Computed values

Experiment gives Co3Se4 (C2/m) a volume of 16.29 Å³/atom (diffraction). GGA-PBE predicts that Cr3S4-type Co₃Se₄ has a volume of 16.1 Å³/atom.
r²SCAN predicts that a neutral Te-on-S antisite in Cd3SSeTe (space group P3m1) (24-atom cell, from the pure elements) (remark: doubtful: it includes the strain energy of another functional's geometry) has an energy of formation of 0.26 eV.
GGA-PBEsol predicts that Cd₃TeSe₂ (space group Cm) has a formation enthalpy of -0.48 eV/atom.
PET-OMat-S (machine-learned potential) predicts that In3Al3P3Sb2As (space group P31m) has a formation enthalpy of -0.21 eV/atom.
GGA-PBEsol predicts that a (010) slab of Cd₂ZnMg₃Te₆ (space group Cm) (13.6 Å film) has a calculated energy band gap of 1.77 eV.
PET-OMat-S (machine-learned potential) gives Ta₂AsP (space group Imm2) a volume of 16.7 Å³/atom.
r²SCAN gives neutral titanium on the hafnium site (next to 4 C and 2 N) in Ti₄Hf₂C₃N₃ (space group P1) (24-atom cell) an average displacement of first-nearest-neighbor atoms away from the defect site of -0.041 Å and a displacement d_max of the most displaced host atom of 0.047 Å.
Experimentally, NbYO4 (C2/c) has a volume of 12.36 Å³/atom (diffraction). r²SCAN gives NbYO₄ (space group P2/c) a volume of 12.2 Å³/atom.
PET-OMat-S (machine-learned potential) gives a (100) slab of Ga₂Zr₃ (space group P4/mbm) (11.0 Å film) a surface energy of 1.92 J/m².
GGA-PBE gives Al₅Ni₃ (space group P4/mmm) a near-Fermi-level density of states (DOS, window half-width ≈ 0.4 eV) of 0.311 states/eV per atom.
PET-OMAD-S (machine-learned potential) gives a (110) slab of tetragonal GeO₂ (12.5 Å film) a surface energy of 1.02 J/m².
GGA-PBEsol predicts that a (110) slab of Co₄Rh (space group I4/m) (7.9 Å film) has a work function Φ of 4.31 eV.
r²SCAN gives a substitutional phosphorus impurity at the arsenic site in rock-salt YAs (space group Fm3̄m) (1 in 16) a ΔE_sub of -0.05 eV.
PBE+D3(BJ) predicts that a freestanding sheet of GaBiCS (space group R3m) (1 layer) (remark: doubtful) has an electron affinity (EA) of 4.48 eV.
PBEsol+D3 predicts that CdCaF₄ (space group C2/m) (remark: doubtful: it includes the strain energy of another functional's geometry) has a formation enthalpy of -3.26 eV/atom.
PBE+D3(BJ) gives Sn₂CdZnO₆ (space group R3) a formation enthalpy of -1.52 eV/atom.
PET-OMat-S (machine-learned potential) predicts that ZnBe₃S₂Se₂ (space group R3m) has a GH of 48.63 GPa, an E_Hill of 119.8 GPa, a c11 of 138.9 GPa, a c12 of 41.30 GPa, a c13 of 34.48 GPa and a c33 of 172.6 GPa.
GGA-PBEsol predicts that HgGeSe2 (space group Pmn21) has a lattice parameter a of 3.921 Å, a cell length b of 4.520 Å, a cell parameter along the c axis of 10.55 Å, a density ρ of 7.654 g cm⁻³, an average nearest-neighbor distance ⟨dNN⟩ of 2.492 Å and a smallest interatomic separation of 2.426 Å.
GGA-PBEsol predicts that a (110) slab of Fe₃Si (space group Fm3̄m) (5.9 Å film) has a work function Φ of 4.90 eV.
r²SCAN gives a substitutional carbon impurity at the nitrogen site (next to 3 Cr and 3 W) in CrWVN₃ (space group P3m1) (8.33% C) a near-Fermi-level density of states (DOS, window half-width ≈ 0.4 eV) of 0.584 states/eV per atom.
In experiments on undoped SiO2 (phase not stated), the band gap is 9.0 eV (300 K). GGA-PBEsol predicts that a neutral silicon vacancy defect (site 1 of 3) in SiO₂ (space group C2) (24-atom cell) has a calculated largest Eg near the Fermi energy of 3.514 eV and a calculated E_LUMO − E_HOMO of 0.295 eV.
When PbS (Fm-3m) is measured, the ionisation energy is 5 eV (photoemission threshold). GGA-PBEsol gives a (110) slab of galena (PbS) (space group Fm3̄m) (8.3 Å film) an ionization potential of 4.61 eV.
MACE-MPA-0 (machine-learned potential) predicts that ZnMgSi₂O₆ (space group R3) has a GH of 100.1 GPa, an E_Hill of 248.8 GPa, a maximum zone-centre phonon frequency ω_max of the modelled cell of 789.6 cm^-1, an excess enthalpy over a mechanical mixture of R32 ZnSiO₃ and R32 MgSiO₃ of -10.28 meV per atom, a ν (Hill average) of 0.242 and a longitudinal sound velocity vl (polycrystalline) of 8.171 km s⁻¹.
LDA gives a (100) slab of monoclinic GaInO₃ (space group C2/m) (6.4 Å film) (remark: doubtful: it includes the strain energy of another functional's geometry) a surface energy of 0.70 J/m².